Calculated properties

r2SCAN+rVV10 gives NaIn4As3 in R-3m a density of 5.32 g/cm3, a cohesive energy of 2.91 eV atom⁻¹ and a total DOS at the Fermi energy of 0.111 per eV per atom.
r2SCAN+U+rVV10 gives FeSnSe2O6 in P21/c a magnetic moment of 0.00 μ_B/atom.
r2SCAN+U predicts that CuNi2CrO6 in P-1 has a heat of formation of -1.28 eV atom⁻¹.
r2SCAN+U predicts that Mg2MnVO4 in P2/m has a bulk elastic modulus of 169 GPa.
r2SCAN+U predicts that MnSi2O5 in C2/c has a largest local moment of 4.19 μ_B, a volume magnetization μ_0M of 0.00 T and a magnetic energy difference ΔE = E_other − E_FM (lowest-energy other order) of -3 meV per magnetic atom.
r2SCAN meta-GGA predicts that Ta2CuB2 in Immm has an average volume per atom of 11.2 Å³ per atom.
r2SCAN meta-GGA predicts that Zr5C4Sb in P63/mmc has an average volume per atom of 15.0 Å³ per atom.
r2SCAN meta-GGA predicts that Ba2Mn2O5 in Ama2 has a largest local moment of 3.01 μ_B, a volume magnetization μ_0M of 0.00 T and a magnetic energy difference ΔE = E_other − E_FM (lowest-energy other order) of -138 meV per magnetic atom.
r2SCAN meta-GGA predicts that Fe6PdCuAl8 in P4/mmm has a bulk elastic modulus of 131 GPa.
r2SCAN meta-GGA gives CdGeBi2 in I-42d a density of 7.19 g/cm3, a signed distance to the hull of all other phases (positive above) of 128 meV atom⁻¹, a cohesive energy of 2.24 eV atom⁻¹ and a total DOS at the Fermi energy of 0.07 per eV per atom.
Experimentally, SiS2 (I-42d) has a volume of 21.34 Å³/atom (diffraction). r2SCAN+rVV10 predicts that tetragonal silicon(IV) sulfide in I-42d has an average volume per atom of 21.7 Å³ per atom.
r2SCAN meta-GGA gives Ca4C3 in P2/m an average volume per atom of 21.8 Å³ per atom.
r2SCAN meta-GGA gives Co3Ni4 in Immm an average volume per atom of 10.6 Å³ per atom.
r2SCAN+U gives Mn2FeMoO6 in P1 an average volume per atom of 11.2 Å³ per atom.
r2SCAN+U predicts that the (0001) surface of Mn3WO6 in R3 has a surface energy of 0.84 J m-2.
rev-vdW-DF2 gives PoTeSe in Pmn21 an average volume per atom of 35.1 Å³ per atom.